Calculated properties

We ran PBE on Ru (space group Fm$\bar{3}$m) and found that its transverse speed of sound in a polycrystal is 3.948 km/s and its elastic Debye temperature is 543.0 K. In experiments on Ru (P63/mmc), the Debye temperature is 600 K (0 K). In experiments on Ru (hcp, P63/mmc), the transverse speed of sound is 3740 m/s.
When ZrVN$_{2}$ (space group P$\bar{3}$m1) is calculated with RPBE (remark: doubtful), the volume is 11.0 Å³ per atom.
When MgPb5Se3Te3 (space group P3m1) is calculated with optB86b-vdW, the formation energy is -0.37 eV per atom.
When NbWS$_{4}$ (space group P$\bar{6}$m2) is calculated with rev-vdW-DF2, the volume is 18.6 Å³ per atom.
We ran PBEsol on TaW$_{2}$N$_{3}$ (space group P$\bar{6}$m2) and found that its volume is 10.3 Å³ per atom.
We ran PBE on cubic perovskite BaTiO$_{3}$ and found that its lattice constant a is 4.017 Å, its density is 5.973 g/cm³, its mean distance to the nearest neighbour is 2.175 Å, its shortest distance from O to its first shell of neighbours is 2.009 Å and its longest distance from O to its first shell of neighbours is 2.009 Å. In the lab, BaTiO3 (Pm-3m) shows a = 3.98 Å (E2_1 (perovskite type)) and a density of 6 g/cm³ (cubic perovskite, approximate).
When LaInSeTe (space group R3m) (at the lattice parameters of LaInSTe) is calculated with PBEsol, the mean distance to the nearest neighbour is 3.086 Å and the mean distance from the Se site to its 3 nearest neighbours is 2.954 Å.
We ran PBE on Ti$_{2}$Cd (space group I4/mmm) and found that its volume is 18.5 Å³ per atom. Experimentally, Ti2Cd (I4/mmm) has a volume of 18.36 Å³/atom (diffraction).
When IrCuAl (space group C2/m) is calculated with PBE, the volume is 13.6 Å³ per atom.
We ran BLYP on Sn$_{4}$ZnTe$_{5}$ (space group I4/mmm) and found that its density of states within about 0.2 eV of the Fermi level is 0.095 states/eV per atom.
We ran HSE06@PBE on Hf$_{2}$ZrSiSe$_{8}$ (space group Cm) and found that its calculated smallest direct gap is 1.210 eV.
When W$_{2}$MoO$_{9}$ (space group Cmmm) (+1% (001) biaxial strain) is calculated with HSE06@PBE, the calculated band gap is 1.85 eV.